Calculations on Pb5C3Ge2 in P3m1 (at p = 1.5 GPa) with rev-vdW-DF2 yield a mean atomic volume of 23.8 Å3/atom.

Calculations on TaNi3 in Pmmn (+1% uniaxial strain along [001]) with PBEsol yield a density of states within about 0.2 eV of the Fermi energy of 0.631 states/eV per atom.

Calculations on α-PbO2-type magnesium dihydride ((001) in-plane biaxial strain of -2%) with HSE06 yield a computed band gap of 4.56 eV.

With PBEsol, we obtain for SnSi2Ge3 in P3m1 (at p = 3 GPa) a mean atomic volume of 22.6 Å3/atom.

Calculations on Dy3Co11C4 in P6/mmm with PBE yield a ΔE_f of -0.15 eV/atom.

With PET-OMat-S+D3(BJ) (machine-learned potential), we obtain for tetrachlorostannane in P2/c a mean atomic volume of 27.3 Å3/atom.

With PET-OMat-S (machine-learned potential), we obtain for HfZrTi2N2 in P21 ((010) in-plane biaxial strain of -3.6%) a mean atomic volume of 13.9 Å3/atom.

With PBE+D3(BJ), we obtain for kochkarite (PbBi4Te7) (under uniaxial strain of +1.6% in the [11-20] direction) an a-axis length of 4.420 angstrom, a c-axis lattice parameter of 23.72 angstrom, a density of 7.935 g/cc, an average nearest-neighbor distance ⟨d_NN⟩ of 3.121 angstrom, a shortest Pb–neighbor distance in the first coordination shell of 3.211 angstrom and a longest Pb bond length in the first coordination shell of 3.218 angstrom. When unstrained PbBi4Te7 (kochkarite, P-3m1) is measured, the density is 7.89 g/cm³ (calculated from X-ray cell). When unstrained PbBi4Te7 (trigonal, P-3m1) is measured, a = 4.411 Å.

With PBE, we obtain for w-aluminium nitride a m_e* of 0.30 m₀.

Calculations on Mg2CoTa2O8 in C2/c with r2SCAN yield a highest spin magnetic moment among all atomic sites of 2.710 Bohr magnetons.

Calculations on Li3BIn in Pm-3m with PBE (remark: without LO-TO splitting) yield an ω_max(Γ) of 605 cm⁻¹.

With PBE+D3(BJ), we obtain for gamma-gallium monoselenide ((0001) in-plane biaxial strain of -2%) a mean atomic volume of 23.9 Å3/atom. In the lab, unstrained GaSe (P63/mmc) shows a volume of 24.24 Å³/atom (diffraction).

Calculations on a nanosheet of HgTaSeS2 with HSE06@PBE yield a computed minimum direct band gap of 2.556 eV.

With PBE, we obtain for HfZrTiN3 in Imm2 (-2% biaxial strain in the (001) plane) a density of states within about 0.2 eV of the Fermi energy of 0.385 states/eV per atom, an energy difference ΔE with respect to the unstrained lattice of 15.02 meV per atom and a direction-averaged in-plane stress σ_ip (positive for tension) of -10.91 GPa.

Calculations on FeSeS in Pmn21 ((100) in-plane biaxial strain of +1.2%) with GW (G0W0 from PBEsol) yield a computed band gap of 0.70 eV.

Calculations on CaNaO2 in P4/mmm with r2SCAN yield a density of states within about 0.2 eV of the Fermi energy of 1.608 states/eV per atom and an average Fermi velocity of 0.992 10⁵ m/s.

Calculations on TiW2Ge3Si3 in Cm with PBE (remark: doubtful: it includes the strain energy of another functional's geometry) yield a ΔE_f of -0.19 eV/atom.

With PET-OMat-S+D3(BJ) (machine-learned potential), we obtain for HfSSe in P-3m1 (remark: without LO-TO splitting) an ω_max(Γ) of 321 cm⁻¹.

With r2SCAN, we obtain for Hf3Nb5C2N6 in Amm2 an a-axis length of 4.425 angstrom, a length of lattice vector b of 6.417 angstrom, a c-axis lattice parameter of 12.67 angstrom, a density of 10.23 g/cc, an average nearest-neighbor distance ⟨d_NN⟩ of 2.199 angstrom and a shortest N–neighbor distance in the first coordination shell of 2.189 angstrom.

Calculations on Li5Ta3Cr3 in Cmcm with PBE yield a highest spin magnetic moment among all atomic sites of 3.470 Bohr magnetons.

Calculations on CuZr in Cmcm ((100) in-plane biaxial strain of -1.5%) with MS2 yield a density of states within about 0.2 eV of the Fermi energy of 1.004 states/eV per atom and an average Fermi velocity of 2.433 10⁵ m/s.

Calculations on CoNiAl2 in Cmmm with WC (remark: doubtful: it includes the strain energy of another functional's geometry) yield a ΔE_f of -0.61 eV/atom.

With HSE06@PBE, we obtain for ordered W0.5Mo0.5S2 in P-6m2 ((0001) in-plane biaxial strain of -3%) a computed minimum direct band gap of 2.666 eV. Experimentally, unstrained W0.5Mo0.5S2 (alloy, P63/mmc) has a smallest direct gap of 1.92 eV (80 K, reflectance).

With PBE, we obtain for ordered Ge0.75Si0.25O2 in Immm an a-axis length of 5.706 angstrom, a length of lattice vector b of 6.250 angstrom, a c-axis lattice parameter of 6.272 angstrom, a density of 5.553 g/cc, an average nearest-neighbor distance ⟨d_NN⟩ of 1.847 angstrom and a shortest Si–neighbor distance in the first coordination shell of 1.796 angstrom.

Calculations on LiLa2RuO6 in P21/c ((100) in-plane biaxial strain of +1.5%) with HSE06@PBE (remark: not the ground state) yield a net magnetic moment μ of 0.30 μB per atom.

With LDA, we obtain for HfWSi4 in F222 a mean atomic volume of 14.3 Å3/atom.

Calculations on indium(III) borate in Pmmn with MACE-MPA-0 (machine-learned potential) yield a softest optical mode frequency at q = 0 (negative if unstable) of 56.53 cm⁻¹.

With PET-OMAD-S (machine-learned potential), we obtain for Hf3ZrO8 in P-4m2 (+3% biaxial strain in the (110) plane) an energy difference ΔE with respect to the unstrained lattice of 22.65 meV per atom and a direction-averaged in-plane stress σ_ip (positive for tension) of 10.27 GPa.

Calculations on Rb2K2Mn2O5 in P21/c with PBE+U yield a ΔE_f of -1.72 eV/atom.

With CHGNet 0.3.0 (machine-learned potential), we obtain for ZnFeNiO4 in Imma (remark: without LO-TO splitting) an ω_max(Γ) of 508 cm⁻¹.

With GFN1-xTB (tight binding), we obtain for ordered Ga0.5Al0.5P in P-4m2 (under uniaxial strain of +1.5% in the [001] direction) a mean atomic volume of 22.0 Å3/atom.

With PBE+U, we obtain for rutile vanadium(IV) oxide in P42/mnm (at p = 3 GPa) a density of states within about 0.2 eV of the Fermi energy of 0.556 states/eV per atom, a spin polarization near the Fermi level of 100 % and a highest spin magnetic moment among all atomic sites of 1.123 Bohr magnetons.